HSEsol run on Ba1 S2 Sn1 in P2₁/c finished: calculated direct gap E_g^dir = 2.36 eV; vs lab value: band gap = 2.4 eV (monoclinic)
BEEF-vdW run on K2 Pd1 Se10 in Pbam finished: calculated direct gap E_g^dir = 0.93 eV
BEEF-vdW run on Ag3CuS2 in I41/amd finished: calculated direct gap E_g^dir = 0.32 eV; vs lab value: band gap = 1.05 eV (jalpaite, 298 K, direct)
HSE06, corrected for spin-orbit coupling run on SnP2S6 in R3 finished: calculated direct gap E_g^dir = 2.51 eV
HSE06 hybrid DFT run on gallium antimonide (GaSb), on the r2SCAN+rVV10 structure finished: calculated direct gap E_g^dir = 0.87 eV; vs lab value: band gap = 0.75 eV (zincblende, 300 K)
r2SCAN meta-GGA run on K3CdB5O10 in P21/c finished: calculated direct gap E_g^dir = 4.56 eV
optB86b-vdW run on monoclinic potassium lutetium tungstate finished: calculated direct gap E_g^dir = 3.51 eV
G0W0 from r2SCAN, plus r2SCAN's shift by spin-orbit coupling run on Ba2 Bi1 In1 Se5 in Cmc2₁, on the r2SCAN+rVV10 structure finished: calculated direct gap E_g^dir = 2.23 eV
CAM-B3LYP run on Bi1 Er1 O9 W2 in Pnma, on the r2SCAN structure (remark: 4f levels left out) finished: calculated direct gap E_g^dir = 7.36 eV
LAK run on CsCl-type cesium bromide, on the r2SCAN+rVV10 structure finished: calculated direct gap E_g^dir = 5.35 eV; vs lab value: band gap = 7.3 eV
HSE06 hybrid DFT run on demicheleite-(I) (BiSI) in Pnma (remark: it relaxed far from the starting structure) finished: calculated direct gap E_g^dir = 2.68 eV; vs lab value: smallest direct gap = 1.63 eV (room-temperature photoluminescence peak)
optB86b-vdW run on rhombohedral germanium telluride finished: calculated direct gap E_g^dir = 0.70 eV
G0W0 from PBE run on alpha-zirconium tungstate, on the r2SCAN structure finished: calculated direct gap E_g^dir = 5.85 eV; vs lab value: band gap = 4.0 eV (powder)
LAK run on alpha-manganese molybdate finished: calculated direct gap E_g^dir = 2.15 eV
revPBE+D3 run on beta-uranium trioxide finished: calculated direct gap E_g^dir = 1.45 eV; vs lab value: band gap = 2.17 eV (experimental value quoted from Idriss)
DFT (PBE) run on calcium silicon nitride (CaSiN₂) in Pbca finished: calculated direct gap E_g^dir = 3.45 eV; vs lab value: optical gap = 4.5 eV (at an unstated temperature, by diffuse reflectance)
rVV10 run on Cu2 O5 S2 Sc2 Sr3 in I4/mmm finished: calculated direct gap E_g^dir = 1.58 eV; vs lab value: band gap = 3.1 eV
PBEsol-1/2 run on rock salt ytterbium telluride, on the r2SCAN+rVV10 structure finished: calculated direct gap E_g^dir = 1.19 eV
PBE0 run on KCN in Pmmn finished: calculated direct gap E_g^dir = 7.98 eV
G0W0 from r2SCAN run on Na1 O6 Sc1 Se2 in Pnma, on the r2SCAN structure finished: calculated direct gap E_g^dir = 6.65 eV; vs lab value: optical gap = 5.5 eV (298 K, UV-vis diffuse reflectance)
PBEsol-1/2 run on orthorhombic antimony selenide, on the r2SCAN+rVV10 structure finished: calculated direct gap E_g^dir = 1.81 eV; vs lab value: smallest direct gap = 1.17 eV (orthorhombic, 298 K)
B3LYP run on CuCrO2 in R-3m finished: calculated direct gap E_g^dir = 3.85 eV; vs lab value: smallest direct gap = 3.24 eV (powder, 295 K, diffuse reflectance)
optB88-vdW run on yellow indium(I) chloride finished: calculated direct gap E_g^dir = 2.18 eV
r2SCAN+D4 run on SrMg3SiN4 in I41/a finished: calculated direct gap E_g^dir = 3.56 eV
HSE06, corrected for spin-orbit coupling run on hexagonal sodium antimonide in P6₃/mmc finished: calculated direct gap E_g^dir = 0.80 eV; vs lab value: band gap = 1.1 eV (α)
r2SCAN0 run on cotunnite-type SrH2 in Pnma finished: calculated direct gap E_g^dir = 5.98 eV
optB86b-vdW run on Tl2Cu2SnS4 in Ibam finished: calculated direct gap E_g^dir = 0.60 eV
r2SCANh run on Ba2ZnV2O8 in P21/c finished: calculated direct gap E_g^dir = 4.89 eV
r2SCAN+D4 run on monoclinic potassium chlorate finished: calculated direct gap E_g^dir = 5.93 eV; vs lab value: band gap = 8.0 eV (reflection and photoemission yield spectra)
HSEsol run on Ga1 K1 Se4 Sn1 in I222 finished: calculated direct gap E_g^dir = 2.71 eV; vs lab value: Ga1 K1 Se4 Sn1 (γ, cubic, Pa-3): band gap = 2.1 eV
r2SCAN+D3 run on zircon-type erbium orthovanadate (remark: 4f levels left out) finished: calculated direct gap E_g^dir = 3.34 eV
r2SCANh run on rutile tin dioxide, on the r2SCAN structure finished: calculated direct gap E_g^dir = 2.65 eV; vs lab value: band gap = 3.8 eV (rutile, powder, UV-vis-NIR diffuse reflectance)